First-principles data

optB88-vdW run on lawsonite (CaAl2Si2O7(OH)2·H2O) (Cmcm) finished: length of lattice vector a = 5.854 Å, unit-cell parameter b = 8.863 Å, lattice constant c = 13.207 Å; vs measured: a = 5.85, b = 8.79, c = 13.122 Å (orthorhombic room-temperature phase (Cmcm), 300 K, X-ray diffraction, on the paper's own axes)
PBE run on Yb2CdS4 (Fd-3m) finished: average volume per atom = 25.1 Å^3/atom; vs measured: volume = 24.24 Å³/atom (diffraction)
PBEsol run on lacunar spinel GaV4Se8 (F-43m) finished: net magnetization = 0.38 Bohr magnetons per atom; vs measured: GaV4Se8 (rhombohedral distorted lacunar spinel, R3m): saturation moment per atom = 0.06538 μB (1.8 K, SQUID magnetometry)
rev-vdW-DF2 run on B11 TiAg finished: length of lattice vector a = 2.896 Å, lattice constant c = 8.115 Å; vs measured: a = 2.903 Å
PBEsol run on double perovskite tricalcium tungstate finished: formation energy from the elements = -2.89 eV per atom; vs measured: formation enthalpy = -2930.5 kJ/mol (298 K)
HSEsol run on defect chalcopyrite cadmium indium telluride (I-4) finished: average volume per atom = 34.6 Å^3/atom; vs measured: volume = 34.10 Å³/atom (diffraction)
r2SCAN0 run on chalcopyrite silver gallium selenide finished: length of lattice vector a = 6.010 Å, lattice constant c = 10.925 Å; vs measured: a = 5.98, c = 10.88 Å (chalcopyrite, 298 K)
BEEF-vdW run on rutile tin dioxide (P42/mnm) finished: c33 = 368 GPa, c44 = 84.7 GPa, c66 = 177 GPa; vs measured: C33 = 449.6 GPa (cassiterite (rutile structure), 298 K), C44 = 103 GPa (single crystal, ultrasonic pulse superposition), C66 = 207.4 GPa (cassiterite (rutile structure), 298 K)
PBE run on rock-salt samarium monosulfide (Fm-3m), 4f electrons not frozen in the core finished: orientation-averaged shear modulus G = 41.5 GPa, orientation-averaged Young's modulus = 99.5 GPa, isotropic transverse contraction ratio = 0.200, c11 = 144 GPa, c13 = 10.7 GPa, c33 = 144 GPa; vs measured: shear modulus = 36.5 GPa (NaCl type, polycrystal), Young's modulus = 83 GPa (piezoelectric ultrasonic composite oscillator), Poisson's ratio = 0.208 (NaCl type, polycrystal), C11 = 120 GPa (cubic)
optB88-vdW run on TbInO3 (P63cm) finished: formation energy from the elements = -2.81 eV per atom
r2SCANh run on 2-manganese tetraphosphide finished: average volume per atom = 14.4 Å^3/atom; vs measured: volume = 14.61 Å³/atom (diffraction)
r2SCAN+rVV10 run on vanadyl molybdate (P4/n) finished: energy required to separate the solid into free neutral atoms = 5.94 eV per atom
r2SCANh run on kamiokite (Fe2Mo3O8) finished: calculated min. direct gap = 1.23 eV; vs measured: band gap = 1.08 eV (300 K, ellipsometry)
r2SCAN+D4 run on strontium hexaferrite (P63/mmc) (remark: with HSE06's ε∞) finished: ω_max(Γ) with LO-TO splitting = 737 cm^-1
HSE06+D3 run on antiferroelectric orthorhombic lead hafnate finished: calculated min. direct gap = 3.75 eV; vs measured: band gap = 3.4 eV (perovskite, optical measurement)
optB88-vdW run on lanthanum calcium oxyborate (Cm) finished: c33 = 156 GPa, c44 = 31.3 GPa, c66 = 46.8 GPa